Calculated properties

tetragonal CaRhCoP₂ in I4̄m2 was studied in r²SCAN, where its formation energy equals -0.9 eV per atom.
Ni2AuAg in Fm-3m (on the lattice of Ni2AuSn) was studied in r²SCAN (remark: without LO-TO splitting), where its maximum zone-center phonon frequency (no LO-TO splitting) equals 191 cm⁻¹.
Cs5CuSbAs in R3m was studied in r²SCAN+D3(BJ)+SOC, where its formation energy equals -0.5 eV per atom.
tetragonal LaCuP in I4₁md (in the LaRhP lattice) was studied in r²SCAN, where its (ρλ)_c equals 25.07 10⁻¹⁶ Ω m².
orthorhombic ordered In₀.₇₅Ga₀.₂₅As₀.₇₅Sb₀.₂₅ in Pmm2 was studied in r²SCAN, where its formation energy equals -0.3 eV per atom.
Within PBEsol, orthorhombic RhPdZnIn in Cmm2 is found to have a calculated band gap of 0.0 eV.
Within LDA, monoclinic ordered Rb₀.₅K₀.₅TlBr₁.₅Cl₀.₅ in Pm (remark: doubtful) is found to have a direction-averaged hole mass mh (harmonic mean) of 0.929 m0.
MgYSiGe2 in P3m1 was studied in HSE06, where its formation energy equals -0.3 eV per atom.
Within PBEsol+D3(BJ), Mg2Si in Fm-3m (-1.2% uniaxial strain along [001]) is found to have a V/N of 20 A^3/atom. As measured, unstrained Mg2Si (Fm-3m) has a volume of 21.34 Å³/atom (diffraction).
Within HSE06, tetragonal Pt₅AlSi in P4/mmm is found to have a V/N of 15 A^3/atom.
cubic ZnO₂ in Pa3̄ ((110)-plane biaxial strain: +1%) was studied in r²SCAN, where its density ρ equals 5.528 g cm⁻³, its average nearest-neighbour interatomic distance equals 1.688 Å, its d_min(O–first shell) equals 1.484 Å, its longest center-to-vertex distance in the O coordination polyhedron equals 1.484 Å and its lattice strain Δd/d0 of the (110) planes equals -0.859 %. In the lab, unstrained ZnO2 (Pa-3) shows a density of 5.5 g/cm³.
Within LDA, orthorhombic AgCu₂Sn in Amm2 is found to have a density of electronic states g(E) within roughly 0.2 eV on either side of the Fermi level of 0.263 states/eV per atom.
tetragonal CaPbSe₂ in P4/mmm was studied in PBEsol, where its lowest zone-center optical phonon frequency (negative if imaginary) equals 50.28 cm⁻¹, its mean κ_lat (T = 300 K) equals 4.505 W/mK, its κ_lat ⊥ c at 300 K equals 4.359 W/mK, its lattice thermal conductivity in the c direction at 300 K equals 4.797 W/mK and its lattice thermal conductivity (κxx + κyy + κzz)/3 at 300 K with one isotope per element equals 4.581 W/mK.
monoclinic InGa₂Sb₃ in C2/m was studied in PET-OMAD-S (machine-learned potential), where its isotropic shear modulus μ (Hill approximation) equals 19.89 GPa, its modulus of elasticity (Hill average) equals 51.70 GPa, its Poisson's ratio (Hill) equals 0.300, its empirical Vickers hardness estimate equals 3.004 GPa, its polycrystalline longitudinal sound velocity equals 3.529 km s⁻¹ and its shear sound speed (polycrystalline) equals 1.888 km s⁻¹.
InGa5Se5S in Cm was studied in r²SCAN+D3(BJ), where its lowest zone-center optical phonon frequency (negative if imaginary) equals 55.91 cm⁻¹.
hexagonal ordered LiTa₀.₅Nb₀.₅O₂ in P6̄m2 (1/1 superlattice) was studied in PBEsol, where its calculated band gap equals 1.6 eV.
Within HSE06, NaYAs2O7 in C2 (-1% uniaxial strain along [100]) is found to have a calculated band gap of 5.8 eV.
Within r²SCAN, Pt (uniaxial strain ∥ [001]: +1%) is found to have a calculated band gap of 0.0 eV. In experiments on unstrained Pt (Fm-3m), the band gap is 0 eV (a metal, no gap).
Within GW (G₀W₀@HSE06), B1 AlN is found to have a calculated smallest direct gap of 8.238 eV. In the lab, AlN (F-43m) shows a smallest direct gap of 5.93 eV (film, spectroscopic ellipsometry).
Within r²SCAN, cubic ordered Ge₂.₅Si₀.₅N₄ in F4̄3m ((111)-plane biaxial strain: +0.75%) (remark: without LO-TO splitting) is found to have a maximum zone-center phonon frequency (no LO-TO splitting) of 866 cm⁻¹.
Within PBEsol, monoclinic Sc₂InS in C2/m is found to have a density of electronic states g(E) within roughly 0.4 eV on either side of the Fermi level of 0.501 states/eV per atom.
Ce2PdZnO6 in R-3 was studied in r²SCAN (remark: doubtful: the cell is unstable against strain in DFT), where its C44 equals 28.53 GPa, its Poisson's ratio (Hill) equals 0.311, its polycrystalline longitudinal sound velocity equals 3.591 km s⁻¹, its shear sound speed (polycrystalline) equals 1.879 km s⁻¹ and its elastic-constant Debye temperature TD equals 269.0 K.
GaAl4As3Sb2 in R3m was studied in PBEsol, where its C13 equals 32.84 GPa, its C33 equals 124.5 GPa, its C44 equals 30.61 GPa, its Poisson's ratio (Hill) equals 0.265, its empirical Vickers hardness estimate equals 5.294 GPa and its polycrystalline longitudinal sound velocity equals 5.072 km s⁻¹.
tetragonal OsGa₃ in P4₂/mnm ((001)-plane biaxial strain: -2.4%) was studied in PBEsol, where its strain energy Es equals 15.59 meV atom⁻¹ and its direction-averaged in-plane stress σip (positive for tension) equals -6.127 GPa.